Simulation summary

As measured, AgTlTe2 (I-4m2) has a volume of 29.23 Å³/atom (diffraction). Calculations on silver thallium telluride (AgTlTe2) (space group I-42d, No. 122) with TM yield an average volume per atom of 34 Å³ per atom.
Calculations on Zn5SeTe4 (space group I-4m2, No. 119) with DFT (PBEsol) yield a stiffness matrix element C33 of 73.11 GPa, a stiffness matrix element C44 of 33.08 GPa, a Poisson's ratio (Hill) of 0.297, a polycrystalline longitudinal elastic wave velocity v_l of 3.884 km s⁻¹, a shear sound speed (polycrystalline) of 2.087 km s⁻¹ and a Debye temperature Θ_D from the average sound velocity of 232.0 K.